Calculated properties

[optB86b-vdW] sillenite Bi12TiO20: bulk modulus B_0 = 61 GPa
[r²SCANh] B2 cobalt aluminide (Pm-3m): bulk modulus B_0 = 140 GPa; vs measured: bulk modulus = 162 GPa
[PBEsol, Reuss's bound at 300 K, on the crystal relaxed again in that] Mn5Si3O12 garnet: bulk modulus B_0 = 137 GPa; vs measured: bulk modulus = 151.6 GPa (garnet (blythite), isothermal, high-pressure X-ray diffraction)
[PET-OMAD, Reuss's bound at 300 K, on a structure that the potential relaxed and DFT didn't] B2 nickel monoaluminide (Pm-3m): bulk modulus B_0 = 147 GPa; vs measured: bulk modulus = 158 GPa
[DFT (LDA)] lutetium manganite (P63cm): bulk modulus B_0 = 189 GPa
[DFT-PBEsol] cubic yttrium(III) oxide: bulk modulus B_0 = 149 GPa; vs measured: bulk modulus = 147 GPa (C-type cubic bixbyite, powder, high-pressure XRD)
[r²SCAN+D4] YCu2 (Imma): bulk modulus B_0 = 91 GPa
[optB86b-vdW, Reuss's bound, as under hydrostatic pressure] CeRhAs (Pnma): bulk modulus B_0 = 88 GPa; vs measured: bulk modulus = 70 GPa (250 K, synchrotron powder XRD in a diamond anvil cell to 2.5 GPa)
[AFQMC, under hydrostatic pressure] B1 rubidium bromide, structure relaxed with r2SCAN+rVV10 (remark: in a supercell of 8 atoms, carried to the infinite crystal by the RPA): bulk modulus B_0 = 16 GPa; vs measured: bulk modulus = 16 GPa (4.2 K)
[revTPSS, Reuss's bound, as under hydrostatic pressure] kieserite-type FeSO4·H2O: bulk modulus B_0 = 39 GPa; vs measured: bulk modulus = 45 GPa (high-pressure diffraction)
[vdW-DF-cx, Reuss's bound, as under hydrostatic pressure] FeOCl (Pmmn): bulk modulus B_0 = 18 GPa; vs measured: bulk modulus = 45 GPa (FeOCl type, 6 K, XRD equation of state)
[DFT-PBE] cerium hexaboride (Pm-3m): bulk modulus B_0 = 169 GPa; vs measured: bulk modulus = 168 GPa (200 K, from elastic constants)